Calculated properties

formula	symmetry	system	functional	result	expt.
SiC	P-6m2	-0.5% biaxial strain in the (0001) plane	rev-vdW-DF2	elastic stiffness coefficient c33 32.57 GPa; elastic stiffness coefficient c44 11.18 GPa; strain energy 1.570 meV per atom; average in-plane stress (σxx + σyy)/2 (tensile > 0) -3.524 GPa; Poisson's ratio (Hill) 0.245	unstrained SiC (α, P63mc): Poisson's ratio 0.16 (ceramic, 1% voids, 3.177 g/cm3)
GaBP2	P-4m2, no. 115	(001) biaxial strain, ε = +1%	PBEsol	elastic stiffness coefficient c33 215.0 GPa; elastic stiffness coefficient c44 98.81 GPa; strain energy 2.084 meV per atom; average in-plane stress (σxx + σyy)/2 (tensile > 0) 2.158 GPa; Poisson's ratio (Hill) 0.203; aggregate compressional wave velocity VP 7.648 km s⁻¹	-
LuNi2B2C	I4/mmm, no. 139	-	PBEsol	elastic stiffness coefficient c33 325.1 GPa; elastic stiffness coefficient c44 59.93 GPa; Poisson's ratio (Hill) 0.329; aggregate compressional wave velocity VP 5.970 km s⁻¹; polycrystalline transverse sound velocity 3.016 km s⁻¹; Debye temperature ΘD from the average sound velocity 463.1 K	C33 306.8 GPa (77 K, ultrasonic phase method), C44 59.7 GPa (77 K, ultrasonic phase method), Debye temperature 360 K (calorimetric, specific heat)
AuGaO2	P6_3/mmc, no. 194	-	PBEsol	elastic stiffness coefficient c33 458.9 GPa; elastic stiffness coefficient c44 28.56 GPa; Poisson's ratio (Hill) 0.349; aggregate compressional wave velocity VP 4.944 km s⁻¹; polycrystalline transverse sound velocity 2.378 km s⁻¹; Debye temperature ΘD from the average sound velocity 347.9 K	-
CaAl2Si2-type BaMg2As2	-	-	PBEsol	elastic stiffness coefficient c33 91.36 GPa; elastic stiffness coefficient c44 40.50 GPa; Poisson's ratio (Hill) 0.213; aggregate compressional wave velocity VP 4.757 km s⁻¹; polycrystalline transverse sound velocity 2.873 km s⁻¹; Debye temperature ΘD from the average sound velocity 317.3 K	-
AlBAs2	P-4m2, no. 115	-	PBEsol	elastic stiffness coefficient c33 188.4 GPa; elastic stiffness coefficient c44 72.56 GPa; Poisson's ratio (Hill) 0.235; Vickers hardness HV from an empirical formula 9.286 GPa; aggregate compressional wave velocity VP 6.416 km s⁻¹; polycrystalline transverse sound velocity 3.774 km s⁻¹	-
YTlS2	R-3m, no. 166	-	PBEsol	elastic stiffness coefficient c33 90.38 GPa; elastic stiffness coefficient c44 31.15 GPa; Poisson's ratio (Hill) 0.260; aggregate compressional wave velocity VP 3.913 km s⁻¹; polycrystalline transverse sound velocity 2.228 km s⁻¹; Debye temperature ΘD from the average sound velocity 252.0 K	-
AlBNP	R3m, no. 160	-	PBE+D3(BJ)	elastic stiffness coefficient c33 407.2 GPa; elastic stiffness coefficient c44 84.98 GPa; Poisson's ratio (Hill) 0.216; aggregate compressional wave velocity VP 10.49 km s⁻¹; polycrystalline transverse sound velocity 6.311 km s⁻¹; Debye temperature ΘD from the average sound velocity 924.4 K	-
cristobalite-type BPO4	I-4, no. 82	(001) biaxial strain, ε = +1%	PBEsol	elastic stiffness coefficient c33 152.0 GPa; elastic stiffness coefficient c44 59.51 GPa; strain energy 0.435 meV per atom; average in-plane stress (σxx + σyy)/2 (tensile > 0) 0.822 GPa; Poisson's ratio (Hill) 0.104; aggregate compressional wave velocity VP 7.012 km s⁻¹	-
Bi2O2S	P-3m1, no. 164	-	PBEsol	elastic stiffness coefficient c33 160.0 GPa; elastic stiffness coefficient c44 60.00 GPa; Poisson's ratio (Hill) 0.319; aggregate compressional wave velocity VP 4.338 km s⁻¹; polycrystalline transverse sound velocity 2.238 km s⁻¹; Debye temperature ΘD from the average sound velocity 283.7 K	-
AlBN2	P-4m2, no. 115	(001) biaxial strain, ε = +1.5%	PBEsol	elastic stiffness coefficient c33 469.6 GPa; elastic stiffness coefficient c44 210.2 GPa; strain energy 5.276 meV per atom; average in-plane stress (σxx + σyy)/2 (tensile > 0) 6.911 GPa; Poisson's ratio (Hill) 0.215; aggregate compressional wave velocity VP 12.04 km s⁻¹	-
MgGeN2	R3m, no. 160	-	PBEsol	elastic stiffness coefficient c33 299.8 GPa; elastic stiffness coefficient c44 51.77 GPa; Poisson's ratio (Hill) 0.284; aggregate compressional wave velocity VP 7.299 km s⁻¹; polycrystalline transverse sound velocity 4.009 km s⁻¹; Debye temperature ΘD from the average sound velocity 581.6 K	-
2H-SnS2	P-3m1	+0.8% biaxial strain in the (0001) plane	PBE+D3(BJ)	elastic stiffness coefficient c33 29.94 GPa; elastic stiffness coefficient c44 12.12 GPa; strain energy 1.168 meV per atom; average in-plane stress (σxx + σyy)/2 (tensile > 0) 1.121 GPa; Poisson's ratio (Hill) 0.230	unstrained SnS2 (2H (also labelled 1T), trigonal berndtite, P-3m1): C33 39 GPa (single crystal, 295 K, rho*v_L^2 from time-domain Brillouin scattering velocity)
AlNbC2	P-6m2	-	r²SCAN	elastic stiffness coefficient c33 480.3 GPa; elastic stiffness coefficient c44 78.04 GPa; polarization-averaged intraband plasma energy 2.140 eV; Drude ħω_p (ab-plane component) 2.137 eV; intraband plasma frequency ωp (E ∥ c) 2.146 eV; product of resistivity and electron mean free path, averaged over directions 43.27 10⁻¹⁶ Ω m²	-